DFT results

| compound | space group | case | method | remark | result | experiment |
|---|---|---|---|---|---|---|
| ZnGa4As4S | R3m | (11-20) surface, 4.0 Å film | HISS+SOC | - | ionization potential 5.99 eV | - |
| stannite-type Cu₂CdSnSe₄ | - | Mn dopant on a Cu site, doped with 10% manganese | DFT-HSE06 | doubtful: the moment doesn't fit the electron count, so bands are partly filled on this k-mesh | computed widest DOS gap near the Fermi level E_F 0.485 eV; computed ε(lowest unoccupied) − ε(highest occupied) 0.000 eV; net spin magnetisation per cell 4.75 μ_B; largest single-site spin moment (m_max) 4.454 μ_B | undoped Cu2CdSnSe4 (tetragonal, I-42m): band gap = 0.96 eV |
| Mg₃In₂SnO₈ | Cm | neutral Mg vacancy (site 1 of 3), 28-atom simulation cell | DFT-PBEsol | - | net spin magnetisation per cell 2 μ_B; largest single-site spin moment (m_max) 0.657 μ_B | - |
| Rb₂CaZnF₆ | Fm3̄m | neutral interstitial F, 40-atom simulation cell | MS1 | - | computed widest DOS gap near the Fermi level E_F 4.654 eV; computed ε(lowest unoccupied) − ε(highest occupied) 1.403 eV | - |
| AlSb | P42/mnm | - | PET-MAD-S 1.6 (machine-learned potential) | - | mean atomic volume 30.9 Å^3/atom | AlSb (F-43m): volume = 28.86 Å³/atom (diffraction) |
| (010)-oriented MgSiPAs surface | Cc | 12.4 Å thick layer | DFT-HSE06 | - | computed direct gap E_g,dir 1.684 eV | - |
| Ag₂ZnSnS₃Te | P1 | P dopant on a S site (site 2 of 2), 1 in every 15 substituted | r²SCAN+rVV10 | - | computed widest DOS gap near the Fermi level E_F 0.344 eV; computed ε(lowest unoccupied) − ε(highest occupied) 0.000 eV | - |
| GaSiTe₄ | I4̄ | I dopant on a Te site, 1 in every 20 substituted | DFT-r2SCAN | - | DOS within ~0.4 eV of E_F 0.597 states/eV per atom | - |
| (112̄0)-oriented NaICl₂ surface | P6₃/mmc | 10.9 Å thick layer | DFT-HSE06 | - | γ_surf 0.09 J m⁻² | - |
| Sc₅Sn₃ | P6₃/mcm | Ge dopant on a Sn site, doped with 16.7% germanium | DFT-HSE06 | - | DOS within ~0.4 eV of E_F 0.471 states/eV per atom | - |
| Ga₃Al₅As₆Sb₂ | R3m | Ge dopant on an As site (site 4 of 6), doped with 5.56% germanium | DFT-r2SCAN | - | a-axis length 4.092 Å; length of lattice vector c 80.86 Å; avg. dopant–NN distance (4 neighbors) 2.459 Å; change in average atomic volume 0.080 % | - |
| (112̄0)-oriented MgCN₂ surface | R3̄m | 9.8 Å thick layer | DFT-HSE06 | - | γ_surf 0.67 J m⁻² | - |
| MgSnZn₂O₄ | Cm | - | DFT-HSE06 | - | computed widest DOS gap near the Fermi level E_F 2.215 eV; computed ε(lowest unoccupied) − ε(highest occupied) 2.215 eV | - |
| Nb₄NiPt | P4mm | - | DFT-HSE06 | - | computed E_g 0.00 eV | - |
| Fr₃Ag₃Sb₂ | R3̄m | Hg dopant on an Ag site, 1 in every 12 substituted | DFT-r2SCAN | - | computed widest DOS gap near the Fermi level E_F 1.424 eV; computed ε(lowest unoccupied) − ε(highest occupied) 0.000 eV | - |
| Pd₂SeTeS₂ | P1 | - | r²SCAN+rVV10 | - | computed E_g 0.00 eV | - |